Simulation summary

| formula | space group | system | theory | remark | result | expt. |
|---|---|---|---|---|---|---|
| HgIn2As2Br2 | No. 5 | - | DFT (PBE) | - | lattice constant a 8.951 Å; lattice constant b 11.72 Å; lattice constant c 6.436 Å; density 4.977 g/cm³; mean distance to the nearest neighbour 2.635 Å; β of the conventional cell 133.0 ° | - |
| Ga3PSb2 | No. 44 | - | DFT (PBEsol) | - | lattice constant a 4.165 Å; lattice constant b 12.47 Å; lattice constant c 5.869 Å; density 5.269 g/cm³; mean distance to the nearest neighbour 2.455 Å | - |
| MnSe | No. 225 | - | DFT (PBEsol) | not the ground state | lattice constant a 5.234 Å; density 6.202 g/cm³; mean distance to the nearest neighbour 2.617 Å | a = 5.448 Å (NaCl type), density 5.55 g/cm³ (288 K) |
| ilmenite-type LiNbO3 | R-3 | - | DFT (PBE) | - | lattice constant a 5.242 Å; lattice constant c 14.43 Å; density 4.291 g/cm³; mean distance to the nearest neighbour 1.947 Å | a = 5.212, c = 14.356 Å (powder, Powder X-ray Rietveld refinement); LiNbO3 (point group 3m, R3c): density 4.7 g/cm³ (single crystal) |
| Co3Au3O8 | No. 155 | - | DFT (PBE) | - | lattice constant a 7.844 Å; density 8.671 g/cm³; mean distance to the nearest neighbour 1.918 Å | - |
| Cd3SSe2 | No. 8 | -1% uniaxial strain along [001] | DFT (r2SCAN) | - | lattice constant a 22.33 Å; lattice constant b 4.297 Å; lattice constant c 6.914 Å; density 5.280 g/cm³; mean distance to the nearest neighbour 2.591 Å; shortest distance from Se to its first shell of neighbours 2.635 Å | - |
| W2MoTaN4 | No. 156 | -3.6% uniaxial strain along [1-100] | DFT (PBEsol) | - | lattice constant a 2.779 Å; lattice constant c 11.60 Å; density 14.64 g/cm³; mean distance to the nearest neighbour 2.136 Å; shortest distance from Ta to its first shell of neighbours 2.213 Å; longest distance from Ta to its first shell of neighbours 2.259 Å | - |
| WGeSi | No. 107 | - | DFT (r2SCAN) | - | lattice constant a 3.268 Å; lattice constant c 7.993 Å; density 11.07 g/cm³; mean distance to the nearest neighbour 2.620 Å; shortest distance from Ge to its first shell of neighbours 2.612 Å; longest distance from Ge to its first shell of neighbours 2.694 Å | - |
| NbWMo2 | No. 6 | +3% biaxial strain in the (001) plane | DFT (PBE) | - | lattice constant a 5.482 Å; lattice constant b 4.662 Å; lattice constant c 5.397 Å; density 11.48 g/cm³; mean distance to the nearest neighbour 2.695 Å; shortest distance from Nb to its first shell of neighbours 2.690 Å | - |
| 2H-WSe2 | No. 194 | -1.5% uniaxial strain along [0001] | PBE+D3(BJ) | - | lattice constant a 3.284 Å; lattice constant c 12.60 Å; density 9.648 g/cm³; mean distance to the nearest neighbour 2.534 Å; shortest distance from W to its first shell of neighbours 2.534 Å; longest distance from W to its first shell of neighbours 2.534 Å | unstrained WSe2 (P63/mmc): a = 3.3 Å; unstrained WSe2 (hexagonal, P63/mmc): density 9 g/cm³ |
| TaWCo6 | No. 187 | -0.75% biaxial strain in the (11-20) plane | DFT (PBEsol) | - | lattice constant a 5.050 Å; lattice constant c 4.039 Å; density 13.29 g/cm³; mean distance to the nearest neighbour 2.446 Å; shortest distance from Co to its first shell of neighbours 2.396 Å; longest distance from Co to its first shell of neighbours 2.692 Å | - |
| Sr3Os2MnO9 | No. 63 | - | PBE+U | - | lattice constant a 5.756 Å; lattice constant b 9.951 Å; lattice constant c 14.07 Å | - |